First-principles data

AlCaPO (space group P6_3mc) by HSE06 -> computed minimum vertical band gap 3.936 eV
SnSbO2I (space group I4mm) by WC (remark: doubtful) -> hole conductivity effective mass (directional harmonic mean) 0.913 m_0
ZnBeTe2 (space group R3m), under biaxial strain of +3% in the (0001) plane by PBEsol -> energy relative to the unstrained structure 15.09 meV per atom, direction-averaged in-plane stress σip (positive for tension) 3.132 GPa
Mg3BeTe3S (space group Cm) by WC (remark: doubtful: it includes the strain energy of another functional's geometry) -> BeMg3Te4–BeMg3S4 mixing energy (Cm endmembers as reference) -0.203 meV per atom
V2W (space group Fd-3m) by RPA@r²SCAN -> formation energy -0.02 eV per atom
Na3SeO4F (space group P-43m) by WC -> computed minimum vertical band gap 4.256 eV
FeK2GeTe4 (space group I-42m), ε = +1% along [001], all other strain components zero by r²SCAN+rVV10 -> maximum site-projected spin moment 3.511 Bohr magnetons, energy relative to the unstrained structure 0.628 meV per atom, uniaxial stress (tension positive) 0.635 GPa
Cd2Zn5STe6 (space group R3m) by PBEsol (remark: doubtful) -> c-axis lattice thermal conductivity at 300 K 1.708 W/m-K
Tl3KFr2Cl6 (space group Amm2) by PBEsol -> mean atomic volume 36.1 Å³/atom
bcc tantalum metal, ε_[001] = +1%, uniaxial by AM05 -> D(E) averaged from about 0.2 eV below to about 0.2 eV above EF 1.359 states/eV per atom, mean Fermi speed 5.884 10⁵ m/s, directionally averaged bare plasma frequency 8.828 eV, in-plane Drude plasma frequency 8.881 eV, c-axis Drude plasma frequency 8.720 eV, product of resistivity and electron mean free path, averaged over directions 4.256 10⁻¹⁶ Ω m²; vs measured: unstrained Ta (Im-3m): plasma energy = 6.2 eV, plasma energy = 7.2 eV (295 K, Drude fit)
Sn2AuAg2 (space group P3m1) by PBEsol -> mean atomic volume 21.4 Å³/atom
Sr2GeAl7 (space group P-4m2) by PBEsol (remark: without LO-TO splitting) -> maximum zone-center phonon frequency (no LO-TO splitting) 370 1/cm
AlNiRh2 (space group P4/mmm) by RPA@r²SCAN -> formation energy -0.54 eV per atom
NbCoCu4 (space group F-43m) by HSE06 -> mean atomic volume 12.4 Å³/atom
Au2NaKTe2 (space group Amm2) by vdW-DF -> effective mass of electrons 0.61 m_0
Mg2Cd3STe4 (space group R3m) by r2SCAN -> formation energy -0.80 eV per atom
LaMoNAs (space group P4/nmm) by PBEsol+DMFT -> maximum long-time d-shell magnetic moment in the paramagnetic phase 0.273 Bohr magnetons, largest instantaneous d-electron local moment 1.735 Bohr magnetons, effective mass enhancement 1.238
WTiCdO6 (space group P312) by r2SCAN -> effective mass of electrons 1.40 m_0
stannite copper zinc silicon selenide by PBEsol -> calculated density 5.371 g/cm^3, ⟨dNN⟩ 2.349 angstrom, unit-cell edge length a 5.498 angstrom, cell parameter along the c axis 10.97 angstrom, avg. NN distance at the Zn site (4 neighbors) 2.466 angstrom; vs measured: Cu2ZnSiSe4 (orthorhombic, Pmn21): density = 5.25 g/cm³ (calculated from lattice parameters)
Ge2SnS4 (space group C2/m) by PBEsol -> ΘD (elastic) 220.8 K
RbCsTeF6 (space group P3), under biaxial strain of -0.5% in the (0001) plane by r2SCAN -> out-of-plane strain ε⊥ for the (0001) orientation 0.555 %
CoIrMnGe (space group F-43m) by WC -> D(E) averaged from about 0.2 eV below to about 0.2 eV above EF 0.275 states/eV per atom, mean Fermi speed 5.580 10⁵ m/s, degree of spin polarisation around EF 97.79 %, maximum site-projected spin moment 3.259 Bohr magnetons
Ta3CN2 (space group P-62m) by PET-OMAD-S (machine-learned potential) -> mean atomic volume 10.8 Å³/atom
CdZnLa2Cs2Se6 (space group Amm2) by PBEsol -> hole conductivity effective mass (directional harmonic mean) 0.615 m_0, Voigt–Reuss–Hill shear modulus 9.10 GPa, Young's modulus (Voigt–Reuss–Hill average) 23.96 GPa, isotropic Poisson ratio (VRH) 0.317, aggregate compressional wave velocity VP 2.579 km/s